Simulation summary

Q: What does PBE give for orthorhombic HfN₃NbZr (Imm2) (+2% uniaxial strain along [100])?
A: The atomic volume is 12 Å³ per atom.

Task: estimate the rSCAN result for RbCaF3 (Pm-3m).
Answer: atomic volume 17 Å³ per atom
Experiment gives it a volume of 17.56 Å³/atom (diffraction).

Q: What does PBE give for cubic AlCs₂F₆Na (Fm3̄m)?
A: The atomic volume is 17 Å³ per atom.
In the lab, AlCs2F6Na (R-3m) shows a volume of 16.46 Å³/atom (diffraction).

Q: What does PET-MAD-S 1.6+D3(BJ) (machine-learned potential) give for tetragonal ClH (I4mm) (at 2 GPa)?
A: The atomic volume is 16 Å³ per atom.
Experimentally, ClH (Cmc21) at ambient pressure has a volume of 19.77 Å³/atom (diffraction).

Q: What does LDA give for InGaO3 (R3c) (+0.8% biaxial strain in the (11-20) plane)?
A: The atomic volume is 11 Å³ per atom.
When unstrained InGaO3 (P63/mmc) is measured, the volume is 11.42 Å³/atom (diffraction).

Task: estimate the MACE-MPA-0 (machine-learned potential) result for tetragonal CoPdRu₂Si₈ (P4mm).
Answer: atomic volume 15 Å³ per atom

Task: estimate the MACE-MPA-0 (machine-learned potential) result for tetragonal Ca₂Cl₂FeO₂ (I4/mmm).
Answer: atomic volume 17 Å³ per atom

Q: What does PBEsol give for cubic AlCo₂Cr (Fm3̄m) (+2.4% biaxial strain in the (001) plane)?
A: The atomic volume is 11 Å³ per atom.

Q: What does PBE give for CdFeO2 (Pmmm)?
A: The atomic volume is 12 Å³ per atom.

Q: What does LDA give for Co2ZrSi2 (I4/mmm) (-1.5% uniaxial strain along [110])?
A: The atomic volume is 13 Å³ per atom.

Q: What does PBE give for tetragonal Hf₄N₅Ta (I4/mmm)?
A: The atomic volume is 11 Å³ per atom.

Q: What does r2SCAN give for tetragonal Al₂InN₄Sc (I4̄) (-1.2% uniaxial strain along [001])?
A: The atomic volume is 12 Å³ per atom.

Q: What does r2SCAN give for B2 MnZn (remark: not the ground state; doubtful)?
A: The atomic volume is 14 Å³ per atom.
When it is measured, the volume is 14.47 Å³/atom (diffraction).

Task: estimate the vdW-DF-cx result for hexagonal IMn₂P (P6̄m2) (remark: not the ground state).
Answer: atomic volume 18 Å³ per atom

Q: What does r2SCAN give for cubic PbTiO3 (Pm-3m)?
A: The atomic volume is 12 Å³ per atom.
In the lab, PbTiO3 (P4mm) shows a volume of 12.62 Å³/atom (298 K, diffraction).

Task: estimate the PBEsol result for tetragonal ordered Hf₀.₂₅Zr₀.₇₅O₂ (I4̄2m).
Answer: atomic volume 11 Å³ per atom

Task: estimate the RPBE result for Mg3Li2Au (P-3m1).
Answer: atomic volume 19 Å³ per atom

Q: What does LDA give for VCr3Si4 (R3) (+0.8% biaxial strain in the (0001) plane)?
A: The atomic volume is 12 Å³ per atom.

Q: What does PBE give for monoclinic Ge₂Pd₅PtSi (Pm) (-1% uniaxial strain along [100])?
A: The atomic volume is 15 Å³ per atom.

Q: What does GFN1-xTB (tight binding) give for trigonal Ge₁₁Pb (P3m1)?
A: The atomic volume is 26 Å³ per atom.

Task: estimate the SCAN result for TaN (P-62m).
Answer: atomic volume 11 Å³ per atom
Measurements on it find a volume of 11.34 Å³/atom (diffraction).

Task: estimate the PBE result for orthorhombic IPPbSr (Pmm2).
Answer: atomic volume 45 Å³ per atom

Task: estimate the rigid-ion Morse (force field) result for ZnSiO3 (Imm2).
Answer: atomic volume 9 Å³ per atom
When ZnSiO3 (C2/c) is measured, the volume is 11.05 Å³/atom (diffraction).

Q: What does PET-OMAD-S (machine-learned potential) give for Cd8Se7Te (C2/m)?
A: The atomic volume is 23 Å³ per atom.

Q: What does PBEsol give for rhombohedral C₂N₃Ti₅ (R3̄m) (-1% biaxial strain in the (0001) plane)?
A: The atomic volume is 9 Å³ per atom.

Q: What does PBEsol give for hexagonal ordered Ir₂Si₀.₅Ge₀.₅ (P6̄m2)?
A: The atomic volume is 14 Å³ per atom.

Task: estimate the MACE-MPA-0 (machine-learned potential) result for Ca3Mn2O7 (Cmcm) (-3.6% biaxial strain in the (001) plane).
Answer: atomic volume 11 Å³ per atom
Experiment gives unstrained Ca3Mn2O7 (Cmcm) a volume of 11.21 Å³/atom (diffraction).

Q: What does PET-OMat-S (machine-learned potential) give for cubic HgY (Fm3̄m)?
A: The atomic volume is 29 Å³ per atom.
In the lab, HgY (Pm-3m) shows a volume of 24.96 Å³/atom (diffraction).

Q: What does r2SCAN give for hexagonal GeTiW (P6̄2m)?
A: The atomic volume is 16 Å³ per atom.

Task: estimate the r2SCAN result for C15 CaPd₂ (at 6 GPa).
Answer: atomic volume 18 Å³ per atom

Task: estimate the PET-OMat-S+D3(BJ) (machine-learned potential) result for trigonal As₂CaMg₂ (P3̄m1) (+0.8% biaxial strain in the (0001) plane).
Answer: atomic volume 23 Å³ per atom
In the lab, unstrained As2CaMg2 (P-3m1) shows a volume of 23.26 Å³/atom (diffraction).

Q: What does PBEsol give for orthorhombic RuSe₂ (Pnnm)?
A: The atomic volume is 18 Å³ per atom.
When RuSe2 (Pa-3) is measured, the volume is 17.41 Å³/atom (diffraction).